Computed values

Nb2MoRu9 (space group P-3m1)
functional: HSE06
volume: 14 Å³ per atom

AsBGaN (space group #187), at 1.5 GPa
functional: rev-vdW-DF2
volume: 15 Å³ per atom

MgCu3B (space group P63/mmc)
functional: optB86b-vdW
volume: 12 Å³ per atom

CsKNaSb (space group #164), -4.5% uniaxial strain along [11-20]
functional: HSE06
volume: 41 Å³ per atom

BaCaSn₂Te₄ (space group #10)
functional: PBEsol
volume: 34 Å³ per atom

C₂KN₂Na (space group #15)
functional: LDA
remark: doubtful: it relaxed to a cell whose proportions differ from the given one's by over 8%
volume: 17 Å³ per atom

InIr₂W (space group #123)
functional: PBEsol
volume: 16 Å³ per atom

Ni4InSb (space group C2/m)
functional: MACE-MPA-0 (machine-learned potential)
volume: 14 Å³ per atom

ordered Ba₀.₅Sr₀.₅Mg (space group #123)
functional: HSE06
volume: 40 Å³ per atom

Ge₂LaMnPd (space group #119), -1% biaxial strain in the (110) plane
functional: PBEsol
volume: 18 Å³ per atom

Au₂MgYZn₂ (space group #164)
functional: r2SCAN+D3(BJ)-ATM+SOC
volume: 19 Å³ per atom

Cu₂MgSc₃ (space group #123)
functional: HISS+SOC
volume: 20 Å³ per atom

Al₂GaNiSr₂ (space group #187)
functional: MACE-MPA-0 (machine-learned potential)
volume: 26 Å³ per atom

In2AsN (space group P4/mmm), at 2 GPa
functional: PBEsol
volume: 18 Å³ per atom

AlBNP (space group #156), at 10 GPa
functional: vdW-DF-cx
volume: 11 Å³ per atom

Sc2NiAl (space group P4/mmm)
functional: r2SCAN
volume: 17 Å³ per atom

Cu2ZnSnSe3S (space group Cm)
functional: LDA
volume: 22 Å³ per atom

Mn2InB2 (space group Cmmm)
functional: PET-OMat-S (machine-learned potential)
volume: 11 Å³ per atom

AuBi₃Sn₂ (space group #9)
functional: HISS
volume: 36 Å³ per atom

NbTaAl2 (space group Cmmm)
functional: MS1
volume: 17 Å³ per atom

Ba₂O₅RbTa (space group #71), -0.8% biaxial strain in the (010) plane
functional: PBEsol
volume: 17 Å³ per atom

TaTiRu6 (space group P4/mmm)
functional: r2SCAN+SOC
volume: 14 Å³ per atom

Li₂N₂Ti (space group #164), -1.2% uniaxial strain along [1-100]
functional: rev-vdW-DF2
volume: 9 Å³ per atom

AlGaIn₂P₃Sb (space group #8)
functional: LDA
volume: 24 Å³ per atom

KLi₄Nb₂S₈Tl (space group #6)
functional: PBEsol
volume: 26 Å³ per atom

AgIn₂LiS₄ (space group #82)
functional: PBEsol
volume: 23 Å³ per atom

Bi₃In₄Sb (space group #215)
functional: HSE12s
volume: 37 Å³ per atom

BrCl₄Cs₂IS (space group #107)
functional: LDA
remark: doubtful: it relaxed to a cell whose proportions differ from the given one's by over 8%
volume: 28 Å³ per atom

ordered In₀.₅Al₀.₅Sb (space group #156), +1.5% biaxial strain in the (11-20) plane
functional: PBEsol
volume: 32 Å³ per atom

Ru₃Zn (space group #187), +2% biaxial strain in the (10-10) plane
functional: HSE06
volume: 14 Å³ per atom

L12 Pd₃Ti
functional: HSE06
volume: 15 Å³ per atom
lab value: volume 13.94 Å³/atom (diffraction)

AlB₂GaN₄ (space group #6), -1.5% biaxial strain in the (010) plane
functional: r2SCAN-L
volume: 8 Å³ per atom